Simulation summary

GGA-PBEsol run on tetragonal Sb2CoNiO6 (P4mm, #99) finished: net magnetic moment μ = 0.10 μ_B/atom
rSCAN run on cubic CuNi (Pm-3m, #221) finished: N(EF) = 1.426 states/eV per atom, average vF = 1.951 10⁵ m/s, spin polarization near the Fermi level = -80.28 %, largest atomic spin magnetic moment = 0.244 Bohr magnetons
DFT-LDA run on tetragonal ordered Mg0.5Zn0.5Cl2 (P-4m2, #115), +2% uniaxial strain along [110] finished: average electron effective mass = 0.41 m_e
GGA-PBE run on orthorhombic VNbSi2 (Pmmm, #47) finished: electronic DOS in a window of about ±0.2 eV centered on the Fermi energy = 0.641 states/eV per atom, average vF = 4.952 10⁵ m/s, Hill-averaged shear modulus GH = 76.61 GPa, modulus of elasticity (Hill average) = 199.0 GPa, Poisson's ratio (Voigt–Reuss–Hill average) = 0.299, longitudinal wave velocity of the polycrystalline aggregate = 6.834 km/s
GGA-PBEsol run on trigonal Hg2Cd4SeS5 (P3m1, #156) finished: compression modulus = 59 GPa
r²SCAN run on monoclinic FeMnZn2F10 (P21/c, #14) finished: largest atomic spin magnetic moment = 4.280 Bohr magnetons
GGA-PBE run on trigonal Al2SrSi2 (P-3m1, #164), -3% biaxial strain in the (0001) plane finished: electronic DOS in a window of about ±0.2 eV centered on the Fermi energy = 0.131 states/eV per atom, energy difference ΔE with respect to the unstrained lattice = 20.32 meV per atom, average in-plane stress (tensile positive) = -5.046 GPa
GGA-PBEsol run on orthorhombic zinc chloride (Pnnm, #58) finished: ΔEf = -1.09 eV atom⁻¹ [experimental value: ZnCl2 (phase not stated): formation enthalpy = -415.05 kJ/mol (298.15 K)]
r²SCAN+rVV10 run on hexagonal molybdenum phosphide (P-6m2, #187), at 4.5 GPa finished: V/N = 14.1 Å3/atom [experimental value: MoP (P-6m2) at ambient pressure: volume = 14.35 Å³/atom (diffraction)]
GGA-PBE run on orthorhombic AlCu2Ag2 (Immm, #71), +1.2% biaxial strain in the (100) plane finished: V/N = 15.1 Å3/atom
GGA-PBEsol run on orthorhombic MoW2Ta2 (Fmm2, #42), -2.4% uniaxial strain along [001] finished: electronic DOS in a window of about ±0.2 eV centered on the Fermi energy = 0.542 states/eV per atom, energy difference ΔE with respect to the unstrained lattice = 8.671 meV per atom, uniaxial stress (tension positive) = -7.012 GPa
PBE+D3(BJ) run on trigonal MoTiS3Se (P3m1, #156) (remark: doubtful) finished: electronic DOS in a window of about ±0.2 eV centered on the Fermi energy = 0.183 states/eV per atom